DFT results

formula & symmetry & system & experiment & theory & remark & result \\
\hline
CsBr3 & R-3m & - & CsBr3 (Pnma): formation enthalpy = -432.6 kJ/mol, or -1.121 eV/atom (298.15 K, National Bureau of Standards evaluation of measurements) & PET-MAD-S 1.6 (machine-learned potential) & - & E$_{form}$ -1.24 eV atom⁻¹ \\
TlSbF6 & C2/m & (100) surface, 7.6 Å film & - & TASK & - & theoretical E$_g$^dir 6.276 eV \\
(100)-oriented orthorhombic Al$_2$SSe$_2$ surface & Imm2, #44 & thickness t = 11.4 Å & - & HSE06 & - & mean NN distance 2.258 angstrom; slab thickness d between the centres of the outermost atoms 11.23 angstrom; shortest interatomic distance 2.171 angstrom \\
monoclinic OsClBr$_3$ & Cc, #9 & - & - & r2SCAN+rVV10 & - & highest spin magnetic moment among all atomic sites 1.178 Bohr magnetons \\
triclinic Pd$_{10}$SeS & P$\bar{1}$, #2 & - & - & LDA & doubtful: it includes the strain energy of another functional's geometry & E$_{form}$ -0.08 eV atom⁻¹ \\
Sc6PtCu5 & Cmmm & (010) surface, 13.6 Å film & - & WC & doubtful: it includes the strain energy of another functional's geometry & specific surface energy 1.64 J m-2 \\
trigonal Al$_6$PAs$_3$Sb$_2$ & P3m1, #156 & neutral Al-site vacancy (site 6 of 6), 48 atoms/cell & - & r2SCAN & - & average outward breathing displacement of the defect's nearest neighbours -0.196 angstrom; largest displacement magnitude among host-lattice atoms 0.238 angstrom \\
calcium metagermanate perovskite & Pnma, #62 & Pb atom occupying a Ge lattice site, 1/8 substitution & - & HSE06 & - & unit-cell edge length a 5.371 angstrom; b 7.535 angstrom; unit-cell parameter c 5.316 angstrom; average bond length at the dopant site (6 nearest neighbors) 2.090 angstrom; ΔV$_{atom}$/V$_{atom}$ 4.178 % \\
Zr2Pt3Se10 & P-3m1 & As substituting for Se (site 4 of 5), 1 in 30 & - & r2SCAN+D3(BJ) & - & substitution energy 1.82 eV \\
zincblende magnesium telluride & - & Sn atom occupying a Te lattice site, 1/27 substitution & - & B1WC & - & total spin moment per cell 2 Bohr magnetons; highest spin magnetic moment among all atomic sites 0.576 Bohr magnetons \\
Rb2MgCl2I2 & I4/mmm & (100) surface, 10.2 Å film & - & r2SCAN+rVV10 & - & specific surface energy 0.29 J m-2 \\
tetragonal Ba$_5$BiAs$_2$ & I4/mcm, #140 & - & - & r2SCAN & doubtful: the average over energy may be far from the value at the Fermi level itself, and can even change the other way & density of electronic states g(E) within roughly 0.4 eV on either side of the Fermi level 0.485 states/eV per atom \\